Al2B2C (P63/mmc) was studied in DFT-r2SCAN, where its volume equals 9.0 Å³ per atom.
Ca5SiSb2 (Pnma) was studied in r2SCAN+rVV10, where its volume equals 29.9 Å³ per atom.
CuS2Cl6 (P-1) was studied in r2SCAN+rVV10, where its volume equals 23.7 Å³ per atom.
Within DFT-PBE, LiLaPtSn (F-43m) is found to have a volume of 21.2 Å³ per atom.
In the lab, RuSe2 (Pa-3) shows a volume of 17.41 Å³/atom (diffraction). RuSe2 (Pa-3) was studied in DFT-r2SCAN, where its volume equals 17.7 Å³ per atom.
Bi2B3O6(BO3) (C2) was studied in r2SCAN+rVV10, where its volume equals 11.2 Å³ per atom.
ScLiGe2O6 (R-3) was studied in DFT-r2SCAN, where its volume equals 10.1 Å³ per atom.
PtBaGe2Sb (I4mm) was studied in DFT-r2SCAN, where its volume equals 23.7 Å³ per atom.
Within DFT-r2SCAN, TlNa3Cs2O4 (Ibam) is found to have a volume of 20.0 Å³ per atom.
CuBa (P63/mmc) was studied in r2SCAN+rVV10, where its volume equals 34.8 Å³ per atom.
K2BeC2O6 (C2/c) was studied in r2SCAN+rVV10, where its volume equals 13.6 Å³ per atom.
Within DFT-HSE06, SnHfBa2O6 (Fm-3m) is found to have a volume of 14.2 Å³ per atom.
TlMgGd (P-62m) was studied in DFT-r2SCAN, where its volume equals 25.9 Å³ per atom.
As measured, CuLuS2 (Pnma) has a volume of 20.06 Å³/atom (diffraction). Within DFT-r2SCAN, CuLuS2 (Cm) is found to have a volume of 19.7 Å³ per atom.
Fe3Mn3SiAs2 (P-62m) was studied in DFT-r2SCAN, where its volume equals 12.6 Å³ per atom.
Within DFT-r2SCAN, NaRuAs (P4/nmm) is found to have a volume of 19.0 Å³ per atom.